DFT results

NbWS$_3$Se in P3m1, no. 156; LDA; electronic density of states near the Fermi level (within about 0.4 eV) 0.381 states/eV per atom
CuGaSe2 in P4/mmm; PBEsol; electronic density of states near the Fermi level (within about 0.4 eV) 0.394 states/eV per atom
ordered Ta$_{0.5}$Nb$_{0.5}$P in P$\bar{6}$m2, no. 187; LDA; electronic density of states near the Fermi level (within about 0.4 eV) 0.530 states/eV per atom
MnCoSi in Pnma, no. 62; BLYP; electronic density of states near the Fermi level (within about 0.4 eV) 0.710 states/eV per atom; spin polarisation of the electronic states near the Fermi level -20.48 %; maximum site-projected spin moment 2.650 Bohr magnetons [measured: ordered moment = 2.6 μB (for Mn, 4.2 K, neutron diffraction)]
TiTaSi4 in C2/m; PBEsol; electronic density of states near the Fermi level (within about 0.4 eV) 0.410 states/eV per atom
TiTaMo$_4$ in Amm2, no. 38, neutral antisite Mo on the Ta sublattice (Mo$_{\mathrm{Ta}}$), 36-atom simulation cell; r²SCAN; electronic density of states near the Fermi level (within about 0.4 eV) 0.667 states/eV per atom
Hf$_3$ZnN in Cmcm, no. 63, O at the N position (O$_{\mathrm{N}}$), site fraction 1/6; AM05; electronic density of states near the Fermi level (within about 0.4 eV) 0.598 states/eV per atom
Ni in Fm-3m; PBE; electronic density of states near the Fermi level (within about 0.4 eV) 1.550 states/eV per atom; spin polarisation of the electronic states near the Fermi level -68.34 %; maximum site-projected spin moment 0.648 Bohr magnetons; directionally averaged bare plasma frequency 6.957 eV; mean ρ$_0$ × λ over crystal directions 4.171 10⁻¹⁶ Ω m² [measured: ordered moment = 0.6 μB (fcc, for Ni, 0 K, neutron diffraction), plasma energy = 4.9 eV; Ni (Fm-3m): product of resistivity and mean free path = 18.3 10⁻¹⁶ Ω m² (film, 295 K, by Fuchs' model, Fuchs-Sondheimer fit of resistivity against thickness)]